Computed values

According to HISS, Sn6SiO8 (F-43m) (at 2.5 GPa) (remark: without LO-TO splitting) has a highest phonon wavenumber at q = 0 (without LO–TO splitting) of 888 cm^-1. According to MACE-MPA-0 (machine-learned potential), hexagonal LaIr3Pt2 (P6/mmm) has a second-order elastic constant C44 of 91.75 GPa, an isotropic Poisson ratio (VRH) of 0.315, a polycrystalline longitudinal sound velocity of 4.447 km/s, a polycrystalline transverse sound velocity of 2.313 km/s and a Θ_D (elastic) of 291.0 K. At the DFT-PBEsol level, tetragonal RaNaSF (P4/nmm) shows a Θ_D (elastic) of 230.9 K. According to DFT-r2SCAN, PtAgCu (P3m1) has a basal-plane resistivity scaling figure of merit (ρ_0λ) of 7.805 10⁻¹⁶ Ω m² and a ρ_0 × λ (∥ c) of 13.67 10⁻¹⁶ Ω m². According to PET-OMAD-S (machine-learned potential), rhombohedral ordered In0.6Ga0.4P0.8Sb0.2 (R3m) has a cell volume per atom of 25 Å3/atom. According to OFR2, cubic Y3SiC (Pm-3m) (at the lattice parameters of Sc3SiC) has an electronic DOS in a window of about ±0.2 eV centered on the Fermi energy of 0.310 states/eV per atom. At the HSEsol+SOC level, tetragonal MoPtAl2 (P4/mmm) shows a lowest q = 0 optical phonon frequency ν_opt (minus sign if imaginary) of 103.0 cm^-1. According to LAK, tetragonal YNiCdSi2 (I-4m2) has an electronic DOS in a window of about ±0.2 eV centered on the Fermi energy of 0.232 states/eV per atom. According to DFT-PBEsol, KCoO2 (P4/nmm) (remark: not the ground state) has a ΔE_f of -1.1 eV per atom. At the PET-MAD-S 1.6 (machine-learned potential) level, Ba2Cu2STeSe (Cm) (+1% biaxial strain in the (001) plane) shows a cell volume per atom of 26 Å3/atom. According to DFT-PBEsol, orthorhombic B3N2P (C222) (at a pressure of 6 GPa) has a lowest q = 0 optical phonon frequency ν_opt (minus sign if imaginary) of 362.9 cm^-1, a directionally averaged lattice thermal conductivity κ_L at 300 K of 130.1 W/mK and a mean κ_lat of the monoisotopic crystal at T = 300 K of 139.5 W/mK. At the PET-OMat-S (machine-learned potential) level, tetragonal InAl2P3 (I-4m2) (+2% biaxial strain parallel to (001), zero out-of-plane strain) shows a strain energy per atom of 9.053 meV/atom and an average of the two in-plane principal stresses (tension taken as positive) of 3.087 GPa. According to DFT-PBEsol, orthorhombic Co2RhNi3Cd6 (Immm) (at the lattice parameters of Co2RhNi3Zn6) has a lowest q = 0 optical phonon frequency ν_opt (minus sign if imaginary) of 63.61 cm^-1. At the DFT-r2SCAN level, rhombohedral NiPtBr6 (R-3) (remark: not the ground state) shows a highest spin moment of any atom of 1.472 Bohr magnetons. At the r²SCAN+rVV10 level, triclinic PbMgCd2TeSSe2 (P1) (remark: doubtful: it includes the strain energy of another functional's geometry) shows a ΔE_mix vs. Cm PbCd3TeSSe2 and Cm PbMg3TeSSe2 of -0.262 meV/atom. At the mBJ level, Ga3P2Sb (I-4m2) (+2.4% biaxial strain in the (001) plane, other dimensions held) shows a computed E_g of 1.1 eV. Measurements on Ga3P2Sb (alloy, F-43m) find a band gap of 1.7 eV (film, spectroscopic ellipsometry). According to DFT-r2SCAN, tetragonal La4Ga2N (I4/mmm) has an electronic DOS in a window of about ±0.2 eV centered on the Fermi energy of 0.631 states/eV per atom. According to PET-OMat-S (machine-learned potential), trigonal Ti4Si2CN (P-3m1) (remark: without LO-TO splitting) has a highest phonon wavenumber at q = 0 (without LO–TO splitting) of 639 cm^-1. At the r²SCAN+rVV10 level, monoclinic ordered GeS1.5Se0.5 (Pm) shows a harmonic average of the effective mass of holes over crystal directions of 0.497 m_0. According to DFT-r2SCAN, tetragonal ordered SrS0.5Se0.5 (P4/mmm) has a cell volume per atom of 29 Å3/atom. According to HSEsol, RuGa2 (Fddd) (at 3 GPa) has a cell volume per atom of 13 Å3/atom. According to RPA@r²SCAN, trigonal CdHfN2 (P3m1) has a ΔE_f of -0.9 eV per atom. At the HISS level, orthorhombic Zr4IrCu (Cmmm) shows an electronic DOS in a window of about ±0.2 eV centered on the Fermi energy of 0.416 states/eV per atom. At the TPSS level, geikielite (MgTiO3) (R-3) shows a computed E_g of 3.7 eV. In the lab, it shows a band gap of 3.7 eV (geikielite). According to LDA+U, rhombohedral CaIn2TiO6 (R3) (at a pressure of 9 GPa) has a cell volume per atom of 12 Å3/atom. At the DFT-PBEsol level, monoclinic Ba2LaTaO6 (C2/m) shows a cell volume per atom of 16 Å3/atom. At the HSE06+D3(BJ) level, orthorhombic GaAlTe3 (Cmc21) shows a harmonic average of the effective mass of holes over crystal directions of 0.458 m_0 and an ω_max(Γ) of the simulation cell of 303.5 cm^-1. At the r²SCAN+rVV10 level, rhombohedral Si3Te4 (R-3m) shows a cell volume per atom of 25 Å3/atom. At the DFT-HSE06 level, triclinic ordered Ba0.5Ca0.5Ge2O5 (P1) shows a computed E_g of 4.2 eV. According to DFT (LDA), ZrZnCu (P-6m2) has a computed E_g of 0.0 eV. At the Stillinger-Weber (force field) level, monoclinic ordered Hg0.2Zn0.8Se0.2Te0.8 (Cm) (remark: without LO-TO splitting) shows a highest phonon wavenumber at q = 0 (without LO–TO splitting) of 304 cm^-1. At the DFT-HSE06 level, Ga2Al (P4/mmm) shows an average Fermi velocity of 12.13 10⁵ m/s.